BaRu₂ in P6/mmm, No. 191 | DFT-PBE | atomic volume 26.0 A^3/atom
ordered AgGa₀.₅Al₀.₅S₂ in I4̄, No. 82 | DFT-PBE | density 4.184 g/cc | average nearest-neighbor distance 2.356 angstrom | lattice parameter a 5.758 angstrom | length of lattice vector c 10.55 angstrom | mean bond length between the Ag site and its 4 nearest neighbours 2.568 angstrom
HfTe₂, nanosheet | DFT (r2SCAN) (remark: doubtful: the gap is so narrow that the bands may be crossed or inverted) | calculated electronic band gap 0.10 eV
Ag2CuAl2 in Immm | DFT (LDA) | density of electronic states g(E) within roughly 0.2 eV on either side of the Fermi level 0.294 states/eV per atom
Na₆CdBr₈ in Fm3̄m, No. 225 | PBE+D3 (remark: without LO-TO splitting) | top zone-centre optical mode 234 cm^-1
hexagonal La₂O₂S, +0.75% biaxial strain parallel to (0001) | DFT-PBE (remark: without LO-TO splitting) | top zone-centre optical mode 397 cm^-1
PbSnO₂, nanosheet | DFT (r2SCAN) | calculated electronic band gap 2.95 eV
WSeTe in P-6m2, +1% biaxial strain in the (0001) plane | PBE+D3(BJ) | atomic volume 22.3 A^3/atom
nickeline (NiAs) in P6₃/mmc, No. 194, P = 5 GPa | DFT-PBEsol | density of electronic states g(E) within roughly 0.2 eV on either side of the Fermi level 0.518 states/eV per atom | mean carrier speed at the Fermi energy 5.993 10⁵ m/s | m.p. 1249 K; vs measured: NiAs (P63/mmc) at ambient pressure: melting point 1241 K
TiHf₂O₆ in C222, No. 21 | optB88-vdW | enthalpy of formation -3.39 eV/atom
Li₂VNbO₆ in R3, No. 146 | DFT (r2SCAN) | calculated minimum direct band gap 2.985 eV
CaCuOS in Pmmm | PBE+D3(BJ) | mean carrier speed at the Fermi energy 5.907 10⁵ m/s
SnPt₃Se₈ in C2/m, No. 12, +1% biaxial strain parallel to (100) | GFN1-xTB (tight binding) | density of electronic states g(E) within roughly 0.4 eV on either side of the Fermi level 0.328 states/eV per atom
ordered Cd₀.₅Hg₀.₅S₀.₅Te₀.₅ in R3m, No. 160, -1.5% biaxial strain parallel to (0001) | Stillinger-Weber (force field) | strain energy 3.664 meV atom⁻¹ | direction-averaged in-plane stress σip (positive for tension) -1.347 GPa
MgBi₂TiO₆ in R3̄, No. 148, -1.5% biaxial strain parallel to (0001) | DFT-PBEsol | strain energy 5.249 meV atom⁻¹ | direction-averaged in-plane stress σip (positive for tension) -4.340 GPa
WMoS3Se in P3m1, -2% biaxial strain in the (0001) plane | GFN1-xTB (tight binding) | atomic volume 17.1 A^3/atom
AgCuAl in P3m1, No. 156, P = 9 GPa | EAM (force field) (remark: without LO-TO splitting) | top zone-centre optical mode 293 cm^-1
NaAuClBr in R3m, No. 160 | HSE06@PBE | calculated minimum direct band gap 1.073 eV
FeNiSn₂ in P6/mmm, No. 191 | DFT (r2SCAN) (remark: doubtful: it includes the strain energy of another functional's geometry) | enthalpy of formation -0.05 eV/atom
ordered PbSi₁.₅Ge₀.₅C₂ in R3m, No. 160, in the unit cell of Sn₂Si₃C₄Ge | rev-vdW-DF2 | density of electronic states g(E) within roughly 0.2 eV on either side of the Fermi level 0.200 states/eV per atom
PtPdSi in I4̄m2, No. 119 | MACE-MPA-0 (machine-learned potential) (remark: doubtful) | atomic volume 15.6 A^3/atom
Zn₄C₃ in R3̄m, No. 166 | DFT-PBE | enthalpy of formation 1.14 eV/atom
half-Heusler HfNiSi, -2.25% equibiaxial strain in (001), other strain components zero | hybrid DFT (HSE06) | calculated electronic band gap 0.85 eV
Ag₂H₂PCl in Amm2, No. 38, P = 6 GPa | PBE+D3(BJ) | lattice parameter a 3.451 angstrom | b-axis length 4.104 angstrom | length of lattice vector c 10.99 angstrom | density 6.063 g/cc | average nearest-neighbor distance 1.912 angstrom | minimum first-shell distance around Ag 2.062 angstrom
BiAl₃O₆ in R3, No. 146 | DFT-PBEsol | enthalpy of formation -2.48 eV/atom
LiBaP in P6̄2m, No. 189 | r2SCAN+rVV10 | calculated electronic band gap 0.99 eV
Ag, under uniaxial strain of +3.6% in the [110] direction, other dimensions fixed | DFT-PBE | stress along the uniaxial loading direction (positive for tension) 4.215 GPa
ordered Cd₀.₅Hg₀.₅BeS₂ in P3m1, No. 156, -1.5% axial strain in the [0001] direction | DFT-PBEsol | atomic volume 19.1 A^3/atom
TaC in P3m1, No. 156 | DFT-PBEsol | density of electronic states g(E) within roughly 0.2 eV on either side of the Fermi level 0.466 states/eV per atom
Fe₃Co₃PtNi₅ in Pm, No. 6 | DFT-PBEsol | enthalpy of formation -0.08 eV/atom
argutite (GeO₂), P = 5 GPa | DFT-PBE | calculated electronic band gap 1.48 eV; vs measured: GeO2 (rutile, P42/mnm) at ambient pressure: band gap 4.68 eV (10 K, optical absorption)
TiTa₅C₆ in P3̄m1, No. 164 | DFT-PBE | density of electronic states g(E) within roughly 0.4 eV on either side of the Fermi level 0.314 states/eV per atom